DFT results

## trigonal Te in P3$_{2}$21, No. 154
AM05 results
volume per atom: 32.3 Å³/atom
observed: volume 33.94 Å³/atom (diffraction)

## HfN$_{4}$Zr$_{3}$ in P$\bar{3}$m1, No. 164, P$\bar{3}$m1-ordered, unlike-pair fraction 25%
DFT (PBE) results
volume per atom: 12.0 Å³/atom

## CrSi$_{6}$Zr$_{2}$ in C222, No. 21
DFT (PBE) results
distance from Zr to its farthest first-shell neighbor: 3.324 Å

## CaCu5-type Co$_{5}$Y, ε$_{biax}$ = +0.75% in the (0001) plane
DFT (PBE) results
density of states within about 0.2 eV of the Fermi energy: 1.533 states/eV per atom
DOS spin polarization near E$_{F}$: -77.69 %
maximum local spin moment: 1.536 μ_B
observed: unstrained Co5Y (CaCu5 type, P6/mmm): ordered moment 1.72 μB (for Co, 3g site, neutron diffraction)

## BiSb$_{2}$ScSe$_{2}$Te$_{4}$, freestanding sheet, +3% uniaxial strain along the shortest lattice vector, other dimensions fixed
DFT (PBE) results
remark: doubtful
E$_{vac}$ − E$_{VBM}$: 5.52 eV

## delta-NTi
revPBE results
remark: without LO-TO splitting
ω$_{max}$(Γ): 492 cm-1

## MgO$_{4}$V$_{2}$ in Imma, No. 74
DFT (PBE) results
density of states within about 0.4 eV of the Fermi energy: 0.424 states/eV per atom
DOS spin polarization near E$_{F}$: 92.36 %
maximum local spin moment: 2.024 μ_B
observed: MgO4V2 (tetragonally distorted spinel, I-4m2): ordered moment 0.47 μB (for V, neutron diffraction)

## Ge$_{4}$Si$_{4}$Ti$_{3}$Zr in C2, No. 5, [001] axis strained uniaxially by -0.5%
r2SCAN meta-GGA results
a: 8.546 Å
b-axis lattice constant: 5.003 Å
c-axis lattice parameter: 8.714 Å
calculated density: 5.685 g/cm3
average nearest-neighbor distance: 2.573 Å
smallest first-neighbour distance of titanium: 2.578 Å

## SnGeO4 in I41md
DFT (PBE) results
a: 6.617 Å
c-axis lattice parameter: 6.150 Å
calculated density: 6.299 g/cm3
average nearest-neighbor distance: 1.933 Å

## Al$_{3}$GaN$_{4}$ in Pm, No. 6, [100] axis strained uniaxially by -2%
PBE0@PBE results
theoretical E$_{g}$ (direct): 5.369 eV
observed: Al0.75Ga0.25N (alloy, wurtzite, P63mc): band gap 5.25 eV (film, 300 K, deep-UV photoluminescence)

## HfS$_{5}$W in I4mm, No. 107
AM05 results
density of states within about 0.2 eV of the Fermi energy: 0.468 states/eV per atom

## hexagonal WV2ReS8 in No. 187
PBE+D3(BJ) results
formation energy: -0.85 eV per atom